DFT results

compound & space group & system & method & calculated band gap [eV] & expt. \\
\hline
In3PAs2 & Imm2 & (100) surface, 6.4 Å film & vdW-DF-C09 & 0.6 & bulk In3PAs2 (alloy, F-43m): band gap 0.7 eV (0 K, transmission edge and photoluminescence) \\
Na$_{2}$Tl$_{3}$Br$_{5}$ & - & (100) surface slab, film thickness ~13 Å, plane indexed on the ordered lattice, Cs replacing the outermost Tl atoms & HSE12+SOC & 4.0 & - \\
orthorhombic ordered Rb$_{0.5}$Na$_{2.5}$As & Immm, No. 71 & (010) surface plane, 8.9 Å thick film & HSE06 & 0.7 & - \\
tetragonal Ti$_{2}$WAl & P4/mmm, No. 123 & (110) surface plane, 4.6 Å thick film & optB88-vdW & 0.0 & - \\
hexagonal Nb$_{4}$AgSnC$_{2}$ & P$\bar{6}$m2, No. 187 & (11$\bar{2}$0) surface plane, 4.8 Å thick film & HISS & 0.0 & - \\
monoclinic Sc$_{6}$SbSe$_{5}$ & C2/m, No. 12 & (010) surface plane, 17.4 Å thick film & HSE06 & 0.0 & - \\
triclinic ZnCd$_{3}$Hg$_{2}$S$_{4}$Se$_{2}$ & P1, No. 1 & - & HSE06 & 1.3 & - \\
CsRbH2Br2Cl2 & C2 & - & HSE06 & 5.5 & - \\
trigonal MgAu$_{2}$AgAl$_{2}$ & P$\bar{3}$m1, No. 164 & - & HSE06 & 0.0 & - \\
trigonal VCo$_{2}$NiSi$_{5}$ & P3m1, No. 156 & - & HSE06 & 0.0 & - \\
rhombohedral FrCrSe$_{2}$ & R$\bar{3}$m, No. 166 & (11$\bar{2}$0) surface plane, 3.9 Å thick film & r2SCAN & 0.0 & - \\
tetragonal ScPd$_{7}$As$_{2}$ & I4/mmm, No. 139 & (100) surface plane, 8.0 Å thick film & PBEsol & 0.0 & - \\